Computed values

formula, symmetry, system, functional, remark, result, observed
TaVN₂, "Amm2, #38", -, r²SCAN, -, formation energy -1.33 eV per atom, -
greenockite (CdS), -, "(101̄0) face, 10.9 Å thick film", r²SCAN, -, ionization energy 6.21 eV, CdS (P63mc): ionisation energy = 7.26 eV (photoemission)
LiGaSSe, P3m1, -, MACE-MPA-0 (machine-learned potential), -, shear modulus (Hill average) 25.57 GPa; Young's modulus (Hill average) 66.41 GPa; elastic constant C11 115.2 GPa; elastic constant C12 56.38 GPa; elastic constant C13 17.29 GPa; elastic constant C33 94.05 GPa, -
CdCl₂, "R3̄m, #166", "2D sheet, 1L", PBEsol+D3(BJ), -, cleavage energy 0.37 J/m², -
NaAlSSe, "R3m, #160", "(112̄0) face, 5.4 Å thick film", GGA-PBE, -, electron affinity 2.82 eV, -
CdZnSeTe, "R3m, #160", -, PBE+D3, -, theoretical smallest direct gap 0.784 eV, -
ZnGaPS, "R3m, #160", "Se substituting for S, 1 in every 7 substituted", GGA-PBEsol, -, substitution energy 0.31 eV, -
CoNiTi₂O₆, "R3, #146", "neutral Ti vacancy (site 2 of 2), 40-atom host supercell", GGA-PBEsol, not the ground state, mean outward shift of the defect site's first shell of neighbours 0.166 Å; largest shift of a host atom 0.237 Å, -
A-type Sc₂O₃, -, "N substituting for O (6-fold site), 16.7% N doping", r²SCAN, -, net spin moment of the cell 1 μB; largest spin moment on one atom 0.555 μB, -
SnBiSbTe₄, "R3m, #160", "2D sheet, 1L", r2SCAN+rVV10, doubtful: it includes the strain energy of another functional's geometry, formation energy -0.18 eV per atom, -
Ti₃HfCN₃, "R3m, #160", "neutral Ti-on-Hf antisite defect, 32-atom cell, μ_i = μ_i(pure element)", GGA-PBE, -, formation energy -0.03 eV, -
Y₂AlSi₂, "Immm, #71", "(100) face, 8.1 Å thick film", PET-MAD-S 1.6 (machine-learned potential), -, surface energy 1.44 J/m², -
In2GaAl2P5, Cm, -, GGA-PBEsol, -, longitudinal speed of sound in a polycrystal 5.888 km/s; transverse speed of sound in a polycrystal 3.272 km/s; elastic Debye temperature 386.1 K, -
Ga₂CO, "R3m, #160", "N substituting for O, 1 in every 7 substituted", r2SCAN+rVV10, -, density of states within about 0.4 eV of the Fermi level 0.107 states/eV per atom, -
BC8 C, -, "(001) face, 6.7-Å-thick slab passivated with hydrogen", PBE0@PBE, -, electron affinity 0.47 eV, -
Cs2PdF6, Fm-3m, -, PET-OMat-S (machine-learned potential), -, volume 21.8 Å³ per atom, volume = 20.25 Å³/atom (diffraction)
wurtzite ZnO, P63mc, "(10-10) surface, 5.7 Å film", GGA-PBE, -, theoretical smallest direct gap 1.304 eV, "bulk ZnO (wurtzite, P63mc): band gap = 3.37 eV"
Li₂HfWO₆, "R3, #146", "Pb substituting for Li (3-fold site), 1 in every 8 substituted", GGA-PBE, -, lattice constant a 5.364 Å; lattice constant c 13.91 Å; mean distance from the doped site to its 3 nearest neighbours 2.364 Å; change in volume per atom 5.614 %, -
Zr4WC5, R-3m, "neutral C vacancy (site 2 of 3), 30-atom cell, from the pure elements", GGA-PBE, -, formation energy 1.02 eV, -
SnGe₄SeTe₄, "Cm, #8", "neutral Te vacancy (site 2 of 4), 30-atom cell, μ_i = μ_i(pure element)", rVV10, -, formation energy 2.43 eV, -
Hf₄SSe₆Te, "Pm, #6", "P substituting for Se (site 4 of 6), 1 in every 12 substituted", PBE+D3(BJ), -, substitution energy 1.70 eV, -
IrNiSi₂, -, "film, in (010) orientation,, around 12 Å in thickness, indices relative to the ordered structure's axes, outermost Ir exchanged for Co", GGA-PBE, -, mean distance to the nearest neighbour 2.299 Å; height between the outermost atoms 10.38 Å; distance from a replaced site to the nearest atom of the rest of the film 2.237 Å, -
SiS₂, -, "Ga substituting for Si in a sheet, 1 in every 8 substituted", HSEsol, -, ionization energy 7.13 eV, -
ZrTaC₂, "R3̄m, #166", "neutral Zr vacancy, 28-atom cell, μ_i = μ_i(pure element)", GGA-PBE, doubtful: it includes the strain energy of another functional's geometry, formation energy 5.87 eV, -